Benchmark for C9H8Cl3NO2 (P-1)

Volume: calculated: r2SCAN+rVV10 11.1 Å³/atom | measured: 11.89 Å³/atom (298 K, diffraction)